DFT results

[rev-vdW-DF2] rhombohedral Cr2O3 (chromium(III) oxide) [R-3c], under an applied pressure of 5 GPa: largest spin moment on one atom = 2.594 μB [experimental value: Cr2O3 (corundum, R-3c) at ambient pressure: ordered moment = 2.76 μB (for Cr, extrapolated to 0 K)]
[PET-OMAD-S (machine-learned potential)] rhombohedral AsS3Tl3 [R3m], under an applied pressure of 0.5 GPa: volume = 25.1 Å³ per atom [experimental value: AsS3Tl3 (R3m) at ambient pressure: volume = 26.41 Å³/atom (diffraction)]
[DFT (PBE)] trigonal ordered Cd0.75Zn0.25Se0.5Te0.5 [P3m1]: calculated smallest direct gap = 0.254 eV
[DFT-LDA] Ti3TaSi4 [Pmmm]: density of states within about 0.2 eV of the Fermi level = 0.556 states/eV per atom
[DFT-LDA] trigonal ordered Ta0.75Nb0.25Ir2 [P3m1]: density of states within about 0.4 eV of the Fermi level = 0.881 states/eV per atom
[DFT (PBEsol)] rhombohedral ClF2Na [R-3m]: density = 2.537 g/cm³, mean distance to the nearest neighbour = 1.964 Å, lattice constant a = 5.136 Å, lattice constant c = 8.288 Å, mean distance from the Cl site to its 2 nearest neighbours = 1.856 Å
[MACE-MPA-0 (machine-learned potential)] TaAl [Pm-3m]: volume = 17.0 Å³ per atom
[PBEsol+SOC] tetragonal ordered Cd0.5Zn0.5O [P-4m2], under biaxial strain of +1% in the (100) plane: volume = 13.9 Å³ per atom